First-principles data

YInSe3 in P3m1, no. 156 by r²SCAN+D3(BJ) → calculated widest gap near the Fermi level 1.033 eV, calculated gap between filled and empty levels 1.033 eV
perovskite CrMn2SbO6, neutral manganese vacancy, 40-atom cell by HISS (remark: not the ground state; doubtful) → calculated widest gap near the Fermi level 2.265 eV
orthorhombic-II hafnium dioxide, gadolinium-for-hafnium substitution, 1 in 8 by HSE06 → calculated widest gap near the Fermi level 4.658 eV, calculated gap between filled and empty levels 0.000 eV; vs observed: undoped HfO2 (phase not stated): band gap 5.68 eV
benitoite-type BaSi4O9, tungsten-for-silicon substitution (4-fold site), 1 in 8 by HSE06 → calculated widest gap near the Fermi level 2.669 eV, calculated gap between filled and empty levels 2.515 eV, net spin moment of the cell 2 μB
Cd5ZnS6 in P31m, no. 157, bromine-for-sulfur substitution (site 1 of 3), 1 in 18 by HSE06 → calculated widest gap near the Fermi level 2.148 eV, calculated gap between filled and empty levels 0.000 eV
CsZn4P2As in P4/mmm, no. 123 by r²SCAN+D3(BJ) → calculated widest gap near the Fermi level 0.479 eV, calculated gap between filled and empty levels 0.479 eV
stillwellite-type lead borophosphate, neutral phosphorus self-interstitial, 24-atom cell by DD-r²SCANH → calculated widest gap near the Fermi level 3.782 eV, calculated gap between filled and empty levels 3.782 eV, net spin moment of the cell 1 μB, largest spin moment on one atom 0.295 μB
Mg2Zn5STe6 in R3m, no. 160 by optPBE-vdW → calculated widest gap near the Fermi level 0.532 eV, calculated gap between filled and empty levels 0.532 eV
Zr2S3Te in C2/m, neutral S vacancy (site 1 of 3), 36-atom cell by HSE06+D3(BJ) → calculated widest gap near the Fermi level 0.526 eV, calculated gap between filled and empty levels 0.000 eV
ilmenite-type LN, scandium-for-niobium substitution, 1 in 8 by DD-RSH-CAM → calculated widest gap near the Fermi level 3.429 eV, calculated gap between filled and empty levels 0.000 eV, net spin moment of the cell 2 μB, largest spin moment on one atom 0.621 μB; vs observed: undoped LiNbO3 (trigonal, R3c): band gap 4.0 eV
AgNCO in Cmcm, no. 63, silicon-for-oxygen substitution, 8.33% Si by HSE06 (remark: doubtful) → calculated widest gap near the Fermi level 0.886 eV; vs observed: undoped AgNCO (Cmcm): optical gap 4.0 eV (optical)
FeAl2 in Fddd, no. 70 by B1WC → calculated widest gap near the Fermi level 1.040 eV, calculated gap between filled and empty levels 1.040 eV
Gd3YO6 in R-3, no. 148, lutetium-for-yttrium substitution (site 2 of 2), 1 in 4 by HSE06 → calculated widest gap near the Fermi level 5.466 eV, calculated gap between filled and empty levels 5.466 eV, net spin moment of the cell 84 μB, largest spin moment on one atom 6.922 μB
CaP (calcium monophosphide) in P-62m, no. 189, arsenic-for-phosphorus substitution (site 2 of 2), 1 in 36 by HSE06 → calculated widest gap near the Fermi level 0.999 eV, calculated gap between filled and empty levels 0.999 eV
Bi4As2S3 in P-3m1, no. 164, neutral sulfur vacancy (3-fold site), 36-atom cell by TASK → calculated widest gap near the Fermi level 0.529 eV, calculated gap between filled and empty levels 0.371 eV
MgGa2SnO6 in R3, no. 146, neutral magnesium vacancy, 40-atom cell by HSE06 → calculated widest gap near the Fermi level 2.701 eV, calculated gap between filled and empty levels 0.398 eV, net spin moment of the cell 2 μB, largest spin moment on one atom 0.351 μB
InCrGaF6 in C2 by r²SCAN → calculated widest gap near the Fermi level 1.610 eV, calculated gap between filled and empty levels 1.610 eV
CsY2F7 in Cmmm, no. 65, neutral fluorine vacancy (site 3 of 3), 40-atom cell by r²SCAN+D3(BJ) → calculated widest gap near the Fermi level 5.772 eV, calculated gap between filled and empty levels 1.313 eV
M-yttrium tantalate in C2/c, no. 15, copper-for-tantalum substitution, 25% Cu by r²SCAN+rVV10 → calculated widest gap near the Fermi level 3.045 eV; vs observed: undoped YTaO4 (C2/c): band gap 5.0 eV (transmittance)
BaV3O8 in P2_1/m, no. 11, ruthenium-for-vanadium substitution (site 2 of 3), 1 in 12 by PBEsol → calculated widest gap near the Fermi level 1.115 eV, calculated gap between filled and empty levels 0.000 eV
KNaPH in P3m1, no. 156 by M08-SO → calculated widest gap near the Fermi level 2.981 eV, calculated gap between filled and empty levels 2.981 eV
Bi2STeI2, neutral bismuth vacancy (next to 3 I, 2 S and 1 Te) in a sheet, 36-atom cell by HSE06 → calculated widest gap near the Fermi level 1.113 eV, calculated gap between filled and empty levels 1.113 eV, net spin moment of the cell 1 μB, largest spin moment on one atom 0.346 μB
NaCd2GaO4 in I-42m, no. 121, neutral oxygen vacancy, 40-atom cell by r²SCAN+D3(BJ) → calculated widest gap near the Fermi level 1.694 eV, calculated gap between filled and empty levels 1.694 eV
thortveitite (scandium disilicate) by HSE12s → calculated widest gap near the Fermi level 6.951 eV, calculated gap between filled and empty levels 6.951 eV